Calculated properties

r2SCAN meta-GGA run on polar orthorhombic (Pca21) ZrO2 with Y on 6.25% of the cation sites, Sc on 6.25% of the cation sites and compensating vacancies on 3.12% of the O sites, stress-free, one quasi-random Zr28Y2Sc2O62 cell, single domain, axis 1 the long one and 3 along the polarization as counted from fluorite (remark: not checked against measurements; a more distorted form of the stress-free polar phase is lower) finished: second-order elastic constant C11 = 327 GPa, second-order elastic constant C22 = 368 GPa, second-order elastic constant C33 = 378 GPa, second-order elastic constant C23 = 127 GPa, second-order elastic constant C13 = 106 GPa, second-order elastic constant C12 = 133 GPa
optB88-vdW//rev-vdW-DF2 run on the reaction MoCp2* + H* → Mo(Cp)* + CpH* on Mo(321) (remark: the same calculation in rev-vdW-DF2 missed its lab check; the saddle is only one stage's, and another may be higher; the barrier may be far too high, as the path may not begin at the reactant's lowest pose; DFT didn't follow the whole path; the saddle is mainly another motion than the bond's breaking) finished: activation energy relative to the separately adsorbed reactants = 1.39 eV
r2SCAN+rVV10 run on pristine W(110), reaction Hf(NMe2)4 → Hf(NMe2)3* + NMe2* (Hf(NMe2)4 = tetrakis(dimethylamido)hafnium) at a full inhibitor layer of ethanethiol (bound by EtSH → C2H5S* + ½ H2; 6.1 per nm²), less one molecule per cell,, lateral cell area: 1.48 nm² (remark: not checked against measurements) finished: energy of the adsorbed products relative to the separated reactants = 0.58 eV
r2SCAN-D4//PBE0-D3(BJ) run on the gas-phase reaction AlH(CH3)Br → Al(CH3)Br + H (remark: not checked against measurements) finished: heat of reaction, ΔH, at 298 K = 332.3 kJ/mol
r2SCAN-D4//ωB97X-D3(BJ) run on gaseous Ru(CO)(NH3)⁺, quartet, cation of: ammine(carbonyl)ruthenium (remark: a ground state's spin is unsure) finished: ΔE_el(quartet → doublet) = 0.15 eV
ωB97X-D3(BJ) run on gaseous CH3CO⁻, singlet, anion of: acetyl radical finished: ZPE correction = 1.119 eV, smallest harmonic wavenumber = 113 cm^-1, maximum harmonic wavenumber ν̃_max = 3077 cm^-1
scalar-relativistic MP2 run on free pair of neutral zirconium and xenon atoms, lowest electronic state found, relative to the separated-atom limit (remark: not checked against measurements) finished: pair interaction energy at an interatomic distance of 0.8 Å = 636.0 eV, pair interaction energy at an interatomic distance of 0.9 Å = 409.9 eV, pair interaction energy at an interatomic distance of 1 Å = 276.1 eV, pair interaction energy at an interatomic distance of 1.1 Å = 189.6 eV, pair interaction energy at an interatomic distance of 1.2 Å = 131.1 eV, pair interaction energy at an interatomic distance of 1.3 Å = 92.29 eV
rev-vdW-DF2 run on bond-breaking step Al(N(CH₃)₂)Cl₂_ads → Al(N(CH₃)₂)Cl_ads + Cl_ads on the Al/Rh-terminated RhAl(110) slab (remark: this method puts whole depositions too far uphill) finished: surface reaction energy ΔE, each adsorbate in its own cell = -0.13 eV
scalar-relativistic r2SCAN run on free pair of neutral helium and copper atoms, lowest state found, φ defined by V(r) = (Z_1Z_2e²/4πε_0r)φ(r) (remark: not checked against measurements) finished: screening function φ(0.05 Å) = 0.683, screening function φ(0.07 Å) = 0.601, screening function φ(0.1 Å) = 0.505, screening function φ(0.125 Å) = 0.442, screening function φ(0.15 Å) = 0.390, screening function φ(0.2 Å) = 0.301
ωB97M-V//ωB97X-D3(BJ) run on TaCl₃(OH)⁺ → TaCl₃⁺ + OH (gas phase) (remark: not checked against measurements) finished: reaction energy for dissociation at 0 K = 5.72 eV
ωB97M-V/C-PCM//B3LYP-D4 run on the aqueous cleavage of the Si-Si bond of SiF-Si under the dimer of a nine-atom cage cut from Si(100) and capped with H (a cluster model of silicon) by F⁻, 3 further explicit waters, etchant at 1 mol/L, associative path (remark: this method missed its lab check; no saddle was found, so a constrained structure stands in for it) finished: Gibbs free energy ΔG at 25 °C of the second transition state, in which the Si–Si bond breaks, referenced to infinitely separated reactants = 46.2 kJ/mol, TS3 free energy referenced to the free reactants (Si-O bond making, 25 °C) = 57.8 kJ/mol
HSE06 hybrid DFT run on P42/nmc-phase ZrO₂ whose cation sites are 12.5% La and whose O sites are 3.12% vacant, the vacancies compensating the dopant, stress-free, Zr₂₈La₄O₆₂ SQS supercell, one configuration (remark: not checked against measurements; the tetragonal cell is distorted, and is tetragonal only on average) finished: calculated band gap E_g (counting any defect levels) = 5.43 eV
optB88-vdW//rev-vdW-DF2 run on Ru(CH3CH)Cp(CO)2 adsorbed on Ru(10-11) (remark: the same calculation in rev-vdW-DF2 missed its lab check; some starts fell apart, so it may be short-lived) finished: formation energy (reference phases: Ru(s), CH₄(g), H₂O(g), H₂(g)) = 7.13 eV
RPBE//rev-vdW-DF2 run on CH₂CN* → CH₂* + CN* on Si-terminated NiSi₂(111) finished: forward activation barrier from the adsorbed reactant = 1.85 eV
DFT (PBEsol) run on 180° (100) wall between ferroelectric domains of Pca21 orthorhombic HfO₂, ε_biax = -2% in the plane ⊥ polar axis, tetragonal pattern kept, polar layers shifted by ½ cell (remark: not checked against measurements) finished: domain wall formation energy per unit area = 555 mJ/m², wall-migration barrier for the entire wall advancing one step, each O staying in its own cation tetrahedron = 6.6 mJ/m², difference in polarization between the two sides of the wall, O staying in its cation tetrahedron = 120.9 μC/cm2
ωB97X-D3(BJ) run on SiHCl₃ + Si₂H₆ → SiH₃SiHCl₂ + SiH₃Cl (silylation, gas phase) finished: 298 K reaction entropy at 1 bar = 15.8 J/(mol K), zero-point vibrational energy contribution to the heat of reaction = 1.2 kJ/mol
r2SCAN meta-GGA run on alpha-Ga₂O₃, chlorine atom occupying an oxygen lattice site (Cl(O)) finished: minimum Cl–Ga interatomic distance in charge state +1 = 2.20 Å, off-center displacement of Cl (charge state +1) = 0.16 Å
r2SCAN+rVV10 run on clean (110)-oriented RuAl surface, surface Ru atom (bonded to 6 Al and 4 Ru, and to F of the adsorbate; level with the adsorbate-free surface's top heavy atom) beside intact adsorbed WF6, adsorption density 1.00 nm⁻² (remark: partly dissociated, with a bond stretched by over 18%; at best metastable, as a reacted form is lower) finished: shortest Ru–Al bond length = 2.56 Å, largest bond length d(Ru–Al) = 2.63 Å, shortest Ru–Ru bond length = 2.93 Å, maximum Ru–Ru bond length = 3.03 Å, bond length between surface Ru and adsorbate F = 2.28 Å
r2SCAN-D4/SMD//B3LYP-D4 run on the aqueous cleavage of the Ge-N bond of Ge(OH)3-NHGeH3 (a cluster model of germanium oxynitride) by acid hydrolysis with H3O⁺, 3 further explicit waters, etchant at 1 mol/L, associative path (remark: this method missed its lab check) finished: Gibbs energy of activation at 25 °C taken as the largest increase from the reactants or any preceding minimum = 41.4 kJ/mol, base-10 logarithm of the per-bond Eyring rate in s⁻¹ at 25 °C and an etchant concentration of 1 mol L⁻¹ = 5.5
r2SCAN+rVV10 run on B-site Cd substitutional in a freestanding hexagonal BN sheet finished: most stable charge state for E_F at midgap = -1 e
r2SCAN-D4/SMD//B3LYP-D4 run on HCl-mediated Si–O bond scission in the SiO₂ model cluster Si(OH)₃-OSi(OH)₃ in water, 3 additional explicit water molecules, 1 M preassociated etchant, associative pathway (remark: this method missed its lab check; the change with temperature is unreliable) finished: log10 of the Eyring rate constant per bond (s⁻¹) at 80 °C and 1 M preassociated etchant = -1.3
r2SCAN meta-GGA run on Al at the coincidence interface of Ru(0001) with Ta-terminated WC-type TaN(0001), most stable site, one solute atom per 1.01 nm², matched at 16:13 surface cells, rotated by 13.9°, TaN strained by 2.2% and 2.2% (remark: an idealized interface, with no sites tried inside the TaN) finished: closest Al-Ru separation at the solute atom = 2.63 Å, net atomic charge of the Al solute (Bader) = 2.02 e, Voronoi volume of the Al solute = 13.9 Å^3
DFT (PBEsol) run on CrB-type YGe, with b the longest axis and c the shortest finished: cell parameter a = 4.245 Å, b lattice parameter = 10.614 Å, unit cell dimension c = 3.911 Å [lab value: a = 4.262, b = 10.694, c = 3.941 Å (powder, diffraction, on the paper's own axes)]
rev-vdW-DF2 run on C* on O-precovered, Al/Ni-terminated NiAl(110) (10.7 O/nm²), simulation cell of 0.94 nm² in the surface plane (remark: this method missed its lab check on clean surfaces; the surface itself rearranges) finished: ΔE_form (ref. CH₄(g) and H₂(g)) = 2.23 eV, ΔE_ads relative to the clean surface (positive = weaker adsorption) = 0.22 eV
r2SCAN meta-GGA run on amorphous phase of In-Ga-Zn-O with 4:2:3 cation stoichiometry, O atom (bonded to 2 In and 1 Ga at 1.84 to 2.23 Å), pristine structure from quench run 2 (remark: such values missed their lab check; a learned potential made the glass; the sign means little, as η is near 1) finished: ¹⁷O quadrupolar coupling constant C_Q = 4.59 MHz, EFG tensor asymmetry = 0.96
HSE06 hybrid DFT run on Si2N2O (Cmc21), N on O's site next to interstitial H, charge +1, spin 1/2, about Cs symmetry, nucleus: N with 1 H at 1.03 Å and 2 Si at 1.78 Å, part of the defect and with the most spin finished: isotropic part of the nitrogen-14 hyperfine tensor = 23.3 MHz, nitrogen-14 anisotropic hyperfine parameter (A∥ − a)/2 = 32.5 MHz, ¹⁴N NQCC = -2.19 MHz, asymmetry parameter of the electric-field-gradient (EFG) tensor = 0.82, N↑ − N↓ in the atom's Voronoi cell = 0.603 electrons, atomic s spin population ρ_s (PAW sphere) = 0.017 electrons
HISS run on amorphous indium gallium zinc oxide (In:Ga:Zn = 1:2:1 in atomic ratio) with interstitial oxygen, at a site where it rests at charge 0 as a peroxide ion, with O bonded to Ga at 1.97 Å, Zn at 2.06 Å, and O bonded to In at 2.15 Å, In at 2.16 Å, Fermi level at the conduction band minimum, against ½O2 (remark: a learned potential made the glass; not checked against measurements, and a related check on crystals missed; one site in one model) finished: E_form, charge state 0 = 0.57 eV, E_form, charge state -2 = -1.82 eV
one-shot HSE06 on r2SCAN+rVV10 orbitals and geometries run on unsupported w-ZnO(0001) film (P6_3mc, 6 cation layers), (2×2) surface cell, NH₂⁻ on the positive face and H⁺ on the negative face, 2 of each added per 36 Å² (remark: this method missed its lab check; sensitive to the arrangement of H; the k-mesh can miss a band edge) finished: depth of the bulk valence band maximum below the vacuum level of the positive polar face = 5.71 eV, ionization energy from the bulk VBM at the negative polar surface = 5.91 eV
HSE06 on r2SCAN geometries run on amorphous phase of In-Ga-Zn-O with 10:1:1 cation stoichiometry, In atom (neighbours O at 2.08, 2.14, 2.17, 2.21, 2.27 and 2.31 Å; nearest metal In at 3.21 Å; 4.69 Å from the defect) at an O vacancy (charge +1; the missing O was bonded to 4 In; nearest metals In at 2.2 Å, In at 2.2 Å, In at 2.3 Å, In at 2.3 Å and In at 3.4 Å) (remark: not checked against measurements; a learned potential made the glass; it may ionize in a larger cell; this method's Ga and In couplings were 30 to 70% too small in two measured radicals; the isotropic part lacks core polarization; this form is never the stable one in HSE06) finished: a_iso(¹¹⁵In) = 169 MHz, ¹¹⁵In HFCC (smallest-magnitude principal component) = 165 MHz, middle eigenvalue of the In-115 hyperfine matrix (ordered by magnitude) = 165 MHz, largest-magnitude principal value of the ¹¹⁵In hyperfine tensor = 175 MHz
r2SCAN+rVV10 run on HBr adsorbed on hydroxylated bixbyite Y2O3(111), with 3.1 bridging OH per nm², coverage 0.52 per nm², intact (remark: not checked against measurements; at best metastable, as a reacted form is lower in r2SCAN+rVV10) finished: adsorption energy E_ads (negative = exothermic) = -0.42 eV
r2SCAN meta-GGA run on zinc-blende SiGe (F4̄3m), vacancy–tin defect pair (Va(Si)–Sn(Ge)), an ordered alloy, charge -2, atom: Si with 3 Ge at 2.40 to 2.44 Å and 1 Sn at 2.74 Å, 2.3 Å from the defect (remark: leaves out electrons in basins with no nucleus) finished: net Bader charge on Si in the ground state = 0.18 e, Si Bader charge variation ΔQ with respect to the perfect lattice = -0.17 e
PBEsol at r2SCAN's lattice run on c-Si, carbon–bismuth defect pair (Cᵢ–Bi(Si)), charge +1, Cs symmetry, local vibrational mode: the 2nd highest of 3, mainly a stretch of Si-C finished: harmonic wavenumber for a supercell of 64 lattice sites with single-k-point sampling = 901 cm^-1